r²SCAN run on HfZr2Rh3(001) [Immm, #71], 14.9 Å film finished: calculated bandgap energy = 0.0 eV
r²SCAN run on Sc3RuCo2Sn3 [P-62m], (10-10) surface, 6.4 Å film finished: magnetic moment per atom = 0.1 μB per atom
GGA-PBEsol run on Ca3WO6 [R-3], Br substituting for O (site 2 of 2), 1 in 24 finished: substitution energy E_sub = 3.6 eV
r²SCAN+D3(BJ) run on Mg8YZn4 [C2/m, #12], neutral v_Y, 52-atom cell, from the pure elements finished: defect formation energy = 2.6 eV
GGA-PBEsol run on SrAgCrSe3 [P21/m] finished: bulk elastic modulus = 57 GPa
HISS run on Hf4GeC2Bi(11-20) [P-6m2, #187], 8.3 Å film (remark: doubtful: it includes the strain energy of another functional's geometry) finished: γ_surf = 1.9 J m-2
r²SCAN run on NiBi3(010) [Pnma, #62], 10.2 Å film finished: density of states N(E) averaged over approximately EF ± 0.2 eV = 0.288 states/eV per atom
GGA-PBEsol run on Pt5Zn4Ga(101) [P4/mmm, #123], 5.6 Å film finished: WF = 4.6 eV
PET-OMat-S (machine-learned potential) run on LiFeSn2O6 [C2/c, #15] (remark: not the ground state) finished: G_Hill = 39.92 GPa, Young's modulus (Voigt–Reuss–Hill average) = 105.6 GPa, ν (Hill average) = 0.322, isotropic aggregate VP = 5.395 km/s, transverse elastic wave velocity in the polycrystal = 2.764 km/s, elastic Debye temperature θD = 396.2 K
MACE-MPA-0 (machine-learned potential) run on α-quartz germanium dioxide(10-11), 3.4 Å film finished: γ_surf = 1.1 J m-2
PBEsol+SOC run on CoPd2(001) [Immm, #71], 12.1 Å film finished: WF = 4.7 eV
r²SCAN run on Ga5P2Sb3 [Imm2] finished: calculated minimum direct band gap = 0.474 eV; vs observed: GaP0.40Sb0.60 (alloy, zinc blende, F-43m): band gap 1.04 eV (film, 300 K, spectroscopic ellipsometry)
rev-vdW-DF2 run on Sn3Si5C3Ge5 [Pm, #6], neutral v_Si (site 2 of 5), 32-atom cell, from the pure elements (remark: doubtful: it includes the strain energy of another functional's geometry) finished: defect formation energy = 2.1 eV
GGA-PBEsol run on ZrTa2WC4 [R3m, #160] finished: lowest zone-centre optic mode frequency (negative when imaginary) = 81.20 cm⁻¹
HISS run on TiGeO4 [C2/m] finished: calculated minimum direct band gap = 5.722 eV
r²SCAN run on Ga3Al3P4As2 [Cm, #8], neutral v_Al (next to 3 As and 1 P), 36-atom cell, from the pure elements finished: defect formation energy = 4.6 eV
r²SCAN+D4 run on Cu3Al(11-20) [P3m1, #156], 6.6 Å film finished: WF = 4.4 eV
r²SCAN run on Sc2Hf3N4(10-10) [P-3m1, #164], 5.5 Å film finished: average nearest-neighbour interatomic distance = 2.085 Å, film thickness (nucleus to nucleus) = 4.335 Å, minimum distance between any two atoms = 2.007 Å
GGA-PBEsol run on FeAl6Si2(10-10) [P-62m, #189], 17.3 Å film finished: calculated bandgap energy = 0.0 eV
r²SCAN run on RbBiF6 [R-3], neutral F vacancy, 24-atom cell finished: net spin magnetic moment per cell = 1 Bohr magnetons, highest spin moment of any atom = 0.169 Bohr magnetons
r²SCAN run on Y3BiMo4N12 [C2, #5] finished: volume = 15 Å³/atom
TM run on Zr2TiSnTe8 [P2/m, #10], I_Te (next to 1 Sn, 1 Ti and 1 Zr), 1 in 16 finished: density of states N(E) averaged over approximately EF ± 0.4 eV = 0.393 states/eV per atom
r²SCAN run on SrTiVO5 [C2/c, #15], neutral Va_V, 32-atom cell finished: mean outward NN displacement Δr around the defect = 0.193 Å, max. displacement of host atoms = 0.462 Å
HSE12 run on A15 Cr3Rh finished: density of states N(E) averaged over approximately EF ± 0.4 eV = 0.727 states/eV per atom
HSE run on SrCd6Ag4 [P-6m2, #187] finished: calculated bandgap energy = 0.0 eV
r²SCAN run on HfNi2Si2 [P4/nmm], neutral Hf vacancy, 40-atom cell finished: density of states N(E) averaged over approximately EF ± 0.4 eV = 0.468 states/eV per atom
rev-vdW-DF2 run on RuInI6 [C2], sheet, 1 layer finished: magnetic moment per atom = 0.1 μB per atom
GGA-PBEsol run on Hf4NiGe4 [C2/m, #12], vanadium incorporated on the Hf sublattice (14-fold site), 1 in 12 finished: density of states N(E) averaged over approximately EF ± 0.4 eV = 0.461 states/eV per atom
SCAN+rVV10 run on CaBi2O6(11-20) [P-31m, #162], 5.5 Å film finished: conduction band minimum below the vacuum level = 6.3 eV
r²SCAN run on TaSiP, slab model of the (100) surface, about 8 Å thick (on the ordered crystal's own axes), with V for the outermost Ta finished: magnetic moment per atom = 0.2 μB per atom
TASK run on YGaI4 [C2/m], sheet, 3 layers finished: calculated bandgap energy = 2.2 eV
HSE run on Pt5PdCu6 [P2/m], Ag substituting for Pt (next to 8 Cu and 4 Pt), 1 in 10 (remark: doubtful: it includes the strain energy of another functional's geometry) finished: substitution energy E_sub = 0.3 eV